{"formula": "ZrMoN₂", "sg": "C2/m", "case": "+1.6% (001) biaxial strain", "xc": "DFT-PBEsol", "a-axis length [angstrom]": 15.47, "unit cell dimension b [angstrom]": 3.071, "cell parameter along the c axis [angstrom]": 5.673, "theoretical density [g/cm³]": 7.952, "average nearest-neighbour interatomic distance [angstrom]": 2.176, "shortest Mo–neighbor distance in the first coordination shell [angstrom]": 2.116}
{"formula": "Ag₃AsS₃", "sg": "R3c", "case": "+1.5% uniaxial deformation along [0001]", "xc": "DFT-PBEsol", "a-axis length [angstrom]": 10.57, "cell parameter along the c axis [angstrom]": 8.914, "theoretical density [g/cm³]": 5.712, "average nearest-neighbour interatomic distance [angstrom]": 2.348, "shortest As–neighbor distance in the first coordination shell [angstrom]": 2.300, "maximum first-shell As–neighbour separation r_max [angstrom]": 2.300, "expt.": "unstrained Ag3AsS3 (proustite, R3c): a = 10.816, c = 8.695 Å, density = 5.57 g/cm³ (298 K)"}
{"formula": "SrCa₆Pb", "sg": "P4/mmm", "xc": "DFT-PBEsol", "a-axis length [angstrom]": 5.287, "cell parameter along the c axis [angstrom]": 10.63, "theoretical density [g/cm³]": 2.990, "average nearest-neighbour interatomic distance [angstrom]": 3.589}
{"formula": "VTaGe₄", "sg": "Pmc2₁", "case": "+2% uniaxial deformation along [001]", "xc": "DFT-r2SCAN", "a-axis length [angstrom]": 3.423, "unit cell dimension b [angstrom]": 8.709, "cell parameter along the c axis [angstrom]": 6.510, "theoretical density [g/cm³]": 8.941, "average nearest-neighbour interatomic distance [angstrom]": 2.597, "shortest Ta–neighbor distance in the first coordination shell [angstrom]": 2.672}
{"formula": "YBiSbO₄Br", "sg": "I4/mmm", "case": "+1.5% (001) biaxial strain", "xc": "DFT-PBEsol", "a-axis length [angstrom]": 5.482, "cell parameter along the c axis [angstrom]": 17.73, "theoretical density [g/cm³]": 7.026, "average nearest-neighbour interatomic distance [angstrom]": 2.335, "shortest Y–neighbor distance in the first coordination shell [angstrom]": 2.371, "maximum first-shell Y–neighbour separation r_max [angstrom]": 2.371}
{"formula": "C14 HfAl₂", "sg": "P6₃/mmc", "case": "+2% (0001) biaxial strain", "xc": "DFT-r2SCAN", "a-axis length [angstrom]": 5.326, "cell parameter along the c axis [angstrom]": 8.563, "theoretical density [g/cm³]": 7.339, "average nearest-neighbour interatomic distance [angstrom]": 2.764, "shortest Hf–neighbor distance in the first coordination shell [angstrom]": 3.082, "maximum first-shell Hf–neighbour separation r_max [angstrom]": 3.269, "expt.": "unstrained HfAl2 (P63/mmc): density = 7.532 g/cm³ (X-ray); unstrained HfAl2 (Zn2Mg type, P63/mmc): a = 5.23, c = 8.651 Å"}
{"formula": "Sc₈AlInN₁₀", "sg": "P2/m", "xc": "DFT (LDA)", "a-axis length [angstrom]": 5.432, "unit cell dimension b [angstrom]": 3.135, "cell parameter along the c axis [angstrom]": 12.80, "theoretical density [g/cm³]": 4.934, "average nearest-neighbour interatomic distance [angstrom]": 2.184, "∠(a, c) of the conventional cell [deg]": 97.99}
{"formula": "BiSbS3", "sg": "C2", "xc": "DFT-PBEsol", "a-axis length [angstrom]": 9.909, "unit cell dimension b [angstrom]": 7.445, "cell parameter along the c axis [angstrom]": 6.905, "theoretical density [g/cm³]": 5.821, "average nearest-neighbour interatomic distance [angstrom]": 2.564, "∠(a, c) of the conventional cell [deg]": 107.0}
{"formula": "cubic Li₃Sb", "xc": "DFT-PBEsol", "a-axis length [angstrom]": 6.509, "theoretical density [g/cm³]": 3.434, "average nearest-neighbour interatomic distance [angstrom]": 2.818, "expt.": "a = 6.572 Å (β, BiF3 type), density = 3.29 g/cm³ (β)"}
{"formula": "IrCuAl2", "sg": "P63mc", "case": "-1.2% uniaxial strain along [1-100]", "xc": "DFT-PBEsol", "a-axis length [angstrom]": 4.118, "cell parameter along the c axis [angstrom]": 7.766, "theoretical density [g/cm³]": 8.951, "average nearest-neighbour interatomic distance [angstrom]": 2.483, "shortest Cu–neighbor distance in the first coordination shell [angstrom]": 2.527, "maximum first-shell Cu–neighbour separation r_max [angstrom]": 2.743}
{"formula": "Ga₈N₅P₃", "sg": "P3m1", "case": "+1.5% (0001) biaxial strain", "xc": "DFT-PBE", "a-axis length [angstrom]": 3.517, "cell parameter along the c axis [angstrom]": 22.70, "theoretical density [g/cm³]": 4.922, "average nearest-neighbour interatomic distance [angstrom]": 2.071, "shortest P–neighbor distance in the first coordination shell [angstrom]": 2.259, "maximum first-shell P–neighbour separation r_max [angstrom]": 2.395}
{"formula": "α-GeTe", "case": "at 3 GPa", "xc": "DFT-r2SCAN", "a-axis length [angstrom]": 4.129, "cell parameter along the c axis [angstrom]": 10.51, "theoretical density [g/cm³]": 6.426, "average nearest-neighbour interatomic distance [angstrom]": 2.796, "shortest Ge–neighbor distance in the first coordination shell [angstrom]": 2.796, "maximum first-shell Ge–neighbour separation r_max [angstrom]": 3.139, "expt.": "GeTe (R3m) at ambient pressure: a = 4.173, c = 10.691 Å (300 K, diffraction), density = 6.2 g/cm³ (approximate)"}
{"formula": "YNi5Sb", "sg": "Pnma", "xc": "DFT-PBE", "a-axis length [angstrom]": 7.996, "unit cell dimension b [angstrom]": 4.934, "cell parameter along the c axis [angstrom]": 10.13}
{"formula": "GeSi₅C₆", "sg": "P31m", "xc": "DFT-PBE", "a-axis length [angstrom]": 5.408, "cell parameter along the c axis [angstrom]": 5.129, "theoretical density [g/cm³]": 3.645, "average nearest-neighbour interatomic distance [angstrom]": 1.904, "shortest Si–neighbor distance in the first coordination shell [angstrom]": 1.885, "maximum first-shell Si–neighbour separation r_max [angstrom]": 1.916}
{"formula": "In3Al2P5", "sg": "I-4m2", "case": "-2% biaxial strain in the (001) plane", "xc": "DFT-PBEsol", "a-axis length [angstrom]": 3.958, "cell parameter along the c axis [angstrom]": 29.18, "theoretical density [g/cm³]": 4.020, "average nearest-neighbour interatomic distance [angstrom]": 2.443, "shortest P–neighbor distance in the first coordination shell [angstrom]": 2.375, "maximum first-shell P–neighbour separation r_max [angstrom]": 2.520}
{"formula": "VFe6Co5", "sg": "Cmmm", "xc": "DFT-PBE", "remark": "doubtful", "a-axis length [angstrom]": 5.686, "unit cell dimension b [angstrom]": 17.07, "cell parameter along the c axis [angstrom]": 2.891, "theoretical density [g/cm³]": 8.057, "average nearest-neighbour interatomic distance [angstrom]": 2.472, "shortest Co–neighbor distance in the first coordination shell [angstrom]": 2.467}
{"formula": "Mo₄IrPt₂Ag", "sg": "Pmm2", "case": "-0.75% (001) biaxial strain", "xc": "DFT-r2SCAN", "a-axis length [angstrom]": 2.722, "unit cell dimension b [angstrom]": 4.456, "cell parameter along the c axis [angstrom]": 9.982, "theoretical density [g/cm³]": 14.73, "average nearest-neighbour interatomic distance [angstrom]": 2.722, "shortest Ir–neighbor distance in the first coordination shell [angstrom]": 2.722}
{"formula": "Pb₃ZrTi₂O₉", "sg": "Cmmm", "case": "at 6 GPa", "xc": "DFT-r2SCAN", "a-axis length [angstrom]": 5.613, "unit cell dimension b [angstrom]": 16.82, "cell parameter along the c axis [angstrom]": 3.992, "theoretical density [g/cm³]": 8.393, "average nearest-neighbour interatomic distance [angstrom]": 2.078, "shortest O–neighbor distance in the first coordination shell [angstrom]": 1.892}
{"formula": "Ti2CuZnSi4", "sg": "P-4m2", "case": "+1.2% biaxial strain in the (110) plane", "xc": "DFT-PBEsol", "a-axis length [angstrom]": 3.579, "cell parameter along the c axis [angstrom]": 8.647, "theoretical density [g/cm³]": 5.053, "average nearest-neighbour interatomic distance [angstrom]": 2.521, "shortest Cu–neighbor distance in the first coordination shell [angstrom]": 2.496, "maximum first-shell Cu–neighbour separation r_max [angstrom]": 2.551}
{"formula": "PdSeO₃", "case": "two-dimensional (2D) nanosheet", "xc": "DFT-PBEsol", "a-axis length [angstrom]": 3.902, "unit cell dimension b [angstrom]": 6.446, "average nearest-neighbour interatomic distance [angstrom]": 1.785, "vertical distance between the top and bottom atoms [angstrom]": 3.951}
{"formula": "GeHf₂O₆", "sg": "C222", "xc": "DFT-PBE", "a-axis length [angstrom]": 6.074, "unit cell dimension b [angstrom]": 10.19, "cell parameter along the c axis [angstrom]": 6.570, "theoretical density [g/cm³]": 4.292}
{"formula": "ordered Si₀.₅Ge₀.₂₅Sn₀.₂₅", "sg": "P3m1", "case": "-2% (0001) biaxial strain", "xc": "DFT-PBE", "a-axis length [angstrom]": 4.033, "cell parameter along the c axis [angstrom]": 6.853, "theoretical density [g/cm³]": 4.258, "average nearest-neighbour interatomic distance [angstrom]": 2.467, "shortest Ge–neighbor distance in the first coordination shell [angstrom]": 2.437, "maximum first-shell Ge–neighbour separation r_max [angstrom]": 2.458}
{"formula": "Nb₆BiSb", "sg": "Pm-3", "xc": "DFT-r2SCAN", "a-axis length [angstrom]": 5.315, "theoretical density [g/cm³]": 9.820, "average nearest-neighbour interatomic distance [angstrom]": 2.710, "shortest Nb–neighbor distance in the first coordination shell [angstrom]": 2.623, "maximum first-shell Nb–neighbour separation r_max [angstrom]": 3.255}
{"formula": "Ba₂CaCr₂O₇", "sg": "Cmcm", "xc": "PBE+U", "a-axis length [angstrom]": 20.77, "unit cell dimension b [angstrom]": 5.579, "cell parameter along the c axis [angstrom]": 5.583}